formula & space group & system & measured & method & remark & top optical phonon [cm⁻¹] \\
\hline
LiAlSn2O6 (lithium aluminum tin oxide) & P4/mmm, #123 & - & - & rigid-ion Morse (force field) & without LO-TO splitting & 875 \\
WMoS2Te2 & P-6m2, #187 & under an applied pressure of 2 GPa & - & r2SCAN+rVV10 & without LO-TO splitting & 411 \\
Ni-Cu-Al compound Ni2Cu3Al3 & P-6m2, #187 & - & - & EAM (force field) & without LO-TO splitting & 320 \\
chalcopyrite copper indium selenide & I-42d, #122 & under biaxial strain of -1.5% in the (001) plane & unstrained CuInSe2 (I-42d): highest zone-centre phonon = 212 cm⁻¹ (unpolarised far-infrared reflectivity) & DFT (PBEsol) & without LO-TO splitting & 216 \\
hexagonal trisodium antimonide & P6_3/mmc, #194 & - & - & DFT (PBE) & without LO-TO splitting & 207 \\
Ca2PI & R-3m, #166 & ε_[11-20] = +1.2%, uniaxial & - & DFT (PBE) & without LO-TO splitting & 246 \\
SbI3 & - & sheet & - & DFT (LDA) & without LO-TO splitting & 186 \\
ordered Cd0.5Hg0.5S & P3m1, #156 & ε_[0001] = -2%, uniaxial & - & PET-MAD-S 1.6 (machine-learned potential) & without LO-TO splitting & 288 \\
Pb3Ge5 (lead germanide) & Pmm2, #25 & - & - & PET-OMat-S (machine-learned potential) & without LO-TO splitting & 232 \\
BiIn3SeTe5 & Cm & - & - & MACE-MPA-0+D3(BJ) (machine-learned potential) & without LO-TO splitting & 144 \\
ScAl3C3 (scandium aluminum carbide) & P6_3/mmc, #194 & under biaxial strain of +1.5% in the (0001) plane & - & DFT (PBEsol) & without LO-TO splitting & 792 \\
In3AsSb2 & Imm2 & - & - & DFT (PBEsol) & without LO-TO splitting & 209 \\
MgCu2SiO4 & P-3m1 & - & - & rigid-ion Morse (force field) & without LO-TO splitting & 1090 \\
ordered Mg0.5Cd0.5S & R-3m, #166 & - & - & DFT (PBE) & without LO-TO splitting & 273 \\
ordered W0.5Mo0.5S2 & - & two-dimensional crystal & - & DFT (PBEsol) & without LO-TO splitting & 460 \\
CoZrP2 (cobalt zirconium phosphide) & P4/nmm, #129 & ε_[001] = +3%, uniaxial & - & DFT (r2SCAN) & without LO-TO splitting & 389 \\